{"formula": "K2CdI2F2", "sg": "I4/mmm", "xc": "rev-vdW-DF2", "ΔEf [eV per atom]": -1.9}
{"formula": "Li2PdCl6", "sg": "P-1", "xc": "HSE06+D3", "average volume per atom [Å3/atom]": 21}
{"formula": "GaAs grown in a hydrogen ambient (10^−1 bar, 720 °C, anion share 0) with Zn at a doping level of 10^18.45 cm⁻³ and given a post-growth anneal at 550 °C", "xc": "r2SCAN", "log₁₀ of the hole density in cm⁻³": 18.45, "chemical potential excess over saturation [eV]": -0.480}
{"formula": "ZrNi4P2", "sg": "P4_2/mnm", "xc": "r²SCAN", "ΔEf [eV per atom]": -0.8}
{"formula": "RbNi2Se2", "sg": "I4/mmm", "xc": "GGA-PBE", "maximum local moment m_max [μB]": 0.55, "saturation magnetization [T]": 0.00, "absolute value of the spin polarization at EF [%]": 0.0, "energy of the lowest non-ferromagnetic order relative to the ferromagnetic state [meV per magnetic atom]": -10}
{"formula": "La5Pb3Se", "sg": "P6_3/mcm", "case": "(10-10) facet", "xc": "GGA-PBE", "surface energy γ [J/m^2]": 0.8}
{"formula": "V2B3", "sg": "Cmcm", "xc": "r²SCAN", "ΔEf [eV per atom]": -0.8, "experimental value": "formation enthalpy -345.18 kJ/mol (298 K)"}
{"formula": "Ta5As4", "sg": "I4/m", "xc": "r²SCAN", "average volume per atom [Å3/atom]": 19, "experimental value": "volume 18.29 Å³/atom (diffraction)"}
{"formula": "Y2WO6", "sg": "Ccce", "xc": "r²SCAN", "ρ_calc [g/cm^3]": 6.55, "energy above the convex hull of competing phases [meV/atom]": 48, "cohesive energy per atom [eV per atom]": 6.97, "experimental value": "Y2WO6 (P21/m): density 6630 kg/m³"}
{"formula": "BaGa2Te4", "sg": "P4/nbm", "xc": "HSE", "calculated band-gap energy [eV]": 1.1}
{"formula": "10^20.16 cm⁻³ B-doped silicon grown at a temperature of 1200 °C", "xc": "HSE (25% exact exchange in Si, 33% in Ge) defect energies with mass action", "remark": "an upper limit", "decimal logarithm of the compensation charge density in cm⁻³": 12}
{"formula": "BaAl2S4 (barium thioaluminate)", "sg": "Cccm", "case": "H_i center", "xc": "the study of a defect (r2SCAN, against HSE06's band edges)", "defect formation energy at mid-gap under the most favorable growth conditions [eV]": 2.17}
{"formula": "TlCuO", "sg": "C2/m", "xc": "r2SCAN+rVV10", "average volume per atom [Å3/atom]": 20}
{"formula": "Bi2Hg5Si4F36", "sg": "P-3", "xc": "r²SCAN", "average volume per atom [Å3/atom]": 13}
{"formula": "BiICl2", "sg": "C2/m", "xc": "DD-r2SCANH with spin-orbit coupling", "DD-r²SCANH direct–fundamental gap difference Eg,dir − Eg [eV]": 0.08}
{"formula": "BaZrPt2", "sg": "Pmmn", "xc": "r2SCAN+rVV10", "ρ_calc [g/cm^3]": 10.67, "energy above the convex hull of competing phases [meV/atom]": 168, "cohesive energy per atom [eV per atom]": 5.96, "total DOS at the Fermi energy [per eV per atom]": 0.61}
{"formula": "BaGeSi3O9", "sg": "P6_3", "xc": "r²SCAN", "ΔEf [eV per atom]": -2.8}
{"formula": "WCrB6", "sg": "R3m", "xc": "r²SCAN", "ΔEf [eV per atom]": -0.2}
{"formula": "0.185% In-doped Cu with 57 nm grains and Σ5(310) GBs", "xc": "GGA-PBE", "host-metal activation energy in the covered boundary [eV]": 1.08, "ΔE_seg [eV]": -0.940}
{"formula": "Ti8N5", "sg": "P-4m2", "xc": "r²SCAN", "average volume per atom [Å3/atom]": 12}
{"formula": "ordered NaI0.2Cl0.8", "sg": "I4/m", "xc": "r²SCAN", "calculated band-gap energy [eV]": 5.2}
{"formula": "BaGdSb", "sg": "I4/mmm", "case": "face: (0 0 1)", "xc": "a learned potential, on slabs that it relaxed and DFT didn't", "Wulff-averaged surface energy from slabs optimized by a machine learning interatomic potential without DFT relaxation [J/m^2]": 0.56, "surface area share of the dominant form in the equilibrium morphology (slabs relaxed by ML potential, not DFT) [%]": 47, "flatness of the equilibrium crystal shape from slabs relaxed with a machine-learning potential rather than DFT": 2.04, "Wulff shape elongation (MLIP-relaxed slabs, no DFT relaxation)": 1, "Wulff shape sphericity (MLIP-relaxed slabs, no DFT relaxation)": 0.84, "proportion of the equilibrium habit covered by {001} faces, based on MLP-relaxed slabs without DFT re-relaxation [%]": 47}
{"formula": "WPt", "sg": "Pmma", "case": "(001) facet", "xc": "r2SCAN+rVV10", "surface energy γ [J/m^2]": 2.9}
{"formula": "Cs2Ag3TeBr3", "sg": "P21", "xc": "r²SCAN", "ρ_calc [g/cm^3]": 5.33, "energy above the convex hull of competing phases [meV/atom]": 26, "cohesive energy per atom [eV per atom]": 2.83}